{"compound": "ferroelectric LiNbO3", "space_group": "R3c", "method": "vdW-DF2", "formation enthalpy [eV atom⁻¹]": -2.9, "lab value": "formation enthalpy -1342 kJ/mol (rhombohedral, powder, 298 K, oxide melt solution calorimetry with thermochemical cycle)"}
{"compound": "bismuthinite (bismuth sulphide)", "space_group": "Pnma, no. 62", "method": "OFR2", "formation enthalpy [eV atom⁻¹]": -0.4, "lab value": "formation enthalpy -143.1 kJ/mol (298 K, tabulated standard enthalpy of formation)"}
{"compound": "D0a NbNi3", "method": "HSE06 hybrid DFT", "formation enthalpy [eV atom⁻¹]": -0.2, "lab value": "formation enthalpy -130 kJ/mol (give or take 0.049, by calorimetry)"}
{"compound": "cristobalite-like boron orthophosphate", "method": "DFT (PBE)", "formation enthalpy [eV atom⁻¹]": -2.3}
{"compound": "rubidium graphite (RbC8)", "space_group": "Fddd, no. 70", "method": "MS2", "formation enthalpy [eV atom⁻¹]": 0.0, "lab value": "formation enthalpy -47.8 kJ/mol"}
{"compound": "gamma-trisilicon tetranitride", "space_group": "Fd-3m, no. 227", "method": "LAK", "formation enthalpy [eV atom⁻¹]": -1.0, "lab value": "formation enthalpy -776 kJ/mol (powder, oxide melt drop solution calorimetry)"}
{"compound": "NaCl-type dysprosium monoarsenide", "method": "revTPSS", "formation enthalpy [eV atom⁻¹]": -1.6, "lab value": "formation enthalpy -78.1 kcal/mol, or -1.69 eV/atom (NaCl structure)"}
{"compound": "Ru2TiSi", "space_group": "Fm-3m", "method": "r2SCAN-L", "formation enthalpy [eV atom⁻¹]": -0.8}
{"compound": "KIO4", "space_group": "I41/a", "method": "revPBE", "formation enthalpy [eV atom⁻¹]": -0.6, "lab value": "formation enthalpy -461 kJ/mol (298 K)"}
{"compound": "CsVO3", "space_group": "Pbcm", "method": "r2SCAN meta-GGA", "formation enthalpy [eV atom⁻¹]": -2.6}
{"compound": "vacancy-ordered double perovskite Cs2SnBr6", "space_group": "Fm-3m", "method": "LAK", "formation enthalpy [eV atom⁻¹]": -1.4}
{"compound": "KCu4AsS4", "space_group": "P2_1, no. 4", "method": "revTPSS", "formation enthalpy [eV atom⁻¹]": -0.3}
{"compound": "CsSmCdSe3", "space_group": "Cmcm, no. 63", "method": "optB88-vdW", "formation enthalpy [eV atom⁻¹]": -1.4}
{"compound": "aragonite-type strontium carbonate", "method": "DFT (PBE)", "formation enthalpy [eV atom⁻¹]": -2.3, "lab value": "formation enthalpy -1218.7 kJ/mol (strontianite, 298 K)"}
{"compound": "β-uranic oxide", "method": "RPBE", "remark": "it relaxed far from the starting structure", "formation enthalpy [eV atom⁻¹]": -2.9, "lab value": "formation enthalpy -1220 kJ/mol (β)"}
{"compound": "RbPb2Cl5", "space_group": "P2_1/c, no. 14", "method": "revPBE+D3", "formation enthalpy [eV atom⁻¹]": -1.6}
{"compound": "In6S7", "space_group": "P21/m", "method": "r2SCAN+rVV10", "formation enthalpy [eV atom⁻¹]": -0.7}
{"compound": "rock-salt burnt lime", "method": "B3LYP", "formation enthalpy [eV atom⁻¹]": -3.2, "lab value": "formation enthalpy -635.1 kJ/mol, or -3.291 eV/atom (cubic, 298 K)"}
{"compound": "lithium azide (LiN3)", "space_group": "C2/m, no. 12", "method": "PBE0", "formation enthalpy [eV atom⁻¹]": 0.0, "lab value": "formation enthalpy 10.8 kJ/mol (298 K)"}
{"compound": "dithallium trioxide (Tl2O3)", "space_group": "Ia-3, no. 206", "method": "DFT (PBE)", "formation enthalpy [eV atom⁻¹]": -0.6, "lab value": "formation enthalpy -390.6 kJ/mol (298 K)"}
{"compound": "Th3P4-type Nd3Te4", "method": "r2SCAN+D4", "formation enthalpy [eV atom⁻¹]": -1.7}
{"compound": "iodine(I) chloride (ICl)", "space_group": "P2_1/c, no. 14", "method": "PBE0", "remark": "it relaxed far from the starting structure", "formation enthalpy [eV atom⁻¹]": -0.1, "lab value": "formation enthalpy -8.44 kcal/mol (α, 298 K)"}
{"compound": "Heusler Rh2MnGe", "space_group": "Fm-3m, no. 225", "method": "r2SCANh", "formation enthalpy [eV atom⁻¹]": -0.7}
{"compound": "CsCl-type TmAu", "space_group": "Pm-3m, no. 221", "method": "optB88-vdW", "formation enthalpy [eV atom⁻¹]": -1.0}